(100)-oriented MoSi2-type Au2Al surface, 8.3 Å thick | r2SCAN | DOS near E_F (about ±0.2 eV): 0.291 states/eV per atom
MgHfPt14 (P4/mmm, #123), neutral interstitial B atom, 32 atoms per supercell | MS-PBEl | DOS near E_F (about ±0.4 eV): 0.963 states/eV per atom
(010)-oriented InGa3N2As2 surface (Cm, #8), 3.6 Å thick | r2SCAN | mean nearest-neighbor separation: 2.022 Å | film thickness (nucleus to nucleus): 2.934 Å | minimum distance between any two atoms: 1.837 Å
chrome carbide (Cr3C2) (R-3c, #167), (0001) slab, 6.8 Å thick | PBEsol | E_vac − E_CBM: 5.78 eV
MoAl4 (Cm, #8), Mg-for-Mo substitution (10-fold site), 1 out of 6 | r2SCAN | unit cell dimension a: 5.240 Å | b: 17.84 Å | unit-cell parameter c: 5.171 Å | average nearest-neighbor distance at the 10-coordinate dopant site: 2.791 Å | ΔV/V (per-atom volumes): 0.694 %
(001)-oriented BaCaSn surface (Pnma, #62), 19.1 Å thick | PET-OMat-S (machine-learned potential) | E_surf: 0.45 J/m²
CsCl-type cobalt monosilicide | r2SCAN | DOS near E_F (about ±0.4 eV): 0.498 states/eV per atom | DOS spin polarization near E_F: -65.10 % | largest local spin magnetic moment μ_spin: 0.945 Bohr magnetons
Hf2V3Pt (R-3m, #166), Zn-for-Pt substitution, 1 out of 4 | HSE06 | DOS near E_F (about ±0.4 eV): 0.606 states/eV per atom
Sr2PrSbO6 (P21/c, #14), Rb-for-Sr substitution, dopant: Rb, 25% | PBEsol | M_tot per cell: 3 Bohr magnetons | largest local spin magnetic moment μ_spin: 1.460 Bohr magnetons
(100)-oriented Pb4CdTe5 surface (C2/m, #12), 15.4 Å thick | vdW-DF (remark: doubtful: it includes the strain energy of another functional's geometry) | E_surf: 0.39 J/m²
(100)-oriented Mg2CuInS4 surface (I-42m, #121), 11.2 Å thick | HSEsol | calculated direct band gap: 2.468 eV
Sc2FeCo3 (P63/mmc, #194) | PET-OMat-S (machine-learned potential) | bulk modulus B: 106 GPa
(110)-oriented Zr4NbZn5 surface (P4/mmm, #123), 9.5 Å thick | optB88-vdW | work function: 4.29 eV
Hf2FeCu (Fm-3m) | PBEsol | DOS near E_F (about ±0.2 eV): 0.715 states/eV per atom | Fermi-surface average of v_F: 3.452 10⁵ m/s | DOS spin polarization near E_F: 14.33 % | Hill shear modulus: 51.36 GPa | isotropic Young's modulus in the Voigt–Reuss–Hill (VRH) scheme: 139.2 GPa | C11: 217.1 GPa
Sn2Ge3 (Cm), neutral Sn vacancy (site 4 of 4), 30-atom cell, Sn-rich | HSE06 (remark: doubtful: it includes the strain energy of another functional's geometry) | formation energy E_f: 3.14 eV
(11-20)-oriented ordered CdS0.6Te0.4 surface (R3m, #160), 4.3 Å thick | HISS (remark: doubtful: it includes the strain energy of another functional's geometry) | E_surf: 0.24 J/m²
BaIrO3 (C2/c), Ca substituting for Ba (10-fold site), 1 in 6 | HSE06 | DOS near E_F (about ±0.4 eV): 0.366 states/eV per atom
Ni3InSn2 (P6/mmm), neutral Sn vacancy, 36-atom cell | BEEF-vdW | DOS near E_F (about ±0.4 eV): 0.506 states/eV per atom
(100)-oriented CaAg2Zn2 surface (I4/mmm, #139), 8.3 Å thick | HSE06 | calculated electronic band gap: 0.00 eV
RbAgS3 (C2/c) | LDA (remark: doubtful: it includes the strain energy of another functional's geometry) | ΔH_f: -0.45 eV per atom
Tl2Pb2Se3 (P-1, #2), In-for-Pb substitution, 1 out of 8 | r2SCAN (remark: doubtful) | M_tot per cell: 0.999 Bohr magnetons
ε-indium monoselenide | GLLB-SC | CBM effective mass: 0.12 m_0 [measured: InSe (phase not stated): electron mass 0.143 m_e]
barium pyrovanadate (Ba2V2O7) (C2/m, #12), (110) slab, 6.2 Å thick | HSE12s | calculated direct band gap: 5.232 eV [measured: bulk Ba2V2O7 (P-1): band gap 3.09 eV (powder, UV-visible absorption edge)]
ScZrBi (I4/mmm, #139), Ta-for-Zr substitution, 1 out of 10 | r2SCAN | energy of substitution: 0.90 eV
Ca2Rh3AlSi4 (P-4m2, #115), neutral Si vacancy defect (site 2 of 3), 30 atoms per supercell | r2SCAN | avg. 1NN radial relaxation around the defect (+ outward, − inward): -0.130 Å | largest displacement of a host atom: 0.132 Å
Hf6MnAs2 (P31m), neutral Hf vacancy (14-fold site), 27-atom cell | PBEsol | largest displacement of a host atom: 0.327 Å
(010)-oriented Sc2NiAs surface (Amm2, #38), 3.7 Å thick | PBEsol | calculated electronic band gap: 0.00 eV
ScCo4Au (F-43m, #216), Ga-for-Au substitution, 1 out of 4 | r2SCAN (remark: doubtful) | M_tot per cell: 24.26 Bohr magnetons
SrAg6F8 (R-3, #148), neutral Ag vacancy defect, 30-atom host supercell, chemical potentials taken from the elemental phases | r2SCAN (remark: doubtful: it includes the strain energy of another functional's geometry) | formation energy E_f: 1.03 eV
Sc2RuZn4 (P4/nmm, #129), Cd-for-Zn substitution, 1 out of 16 | HSE06 | energy of substitution: 0.52 eV
La2Au3Zn4Ga (P-4m2) | r2SCAN | unit cell dimension a: 4.340 Å | unit-cell parameter c: 10.85 Å
ordered PbS0.75Te0.25 (Pm, #6), neutral Te-on-S antisite defect (site 1 of 3), 32-atom host supercell, chemical potentials taken from the elemental phases | r2SCAN+rVV10 | formation energy E_f: 0.46 eV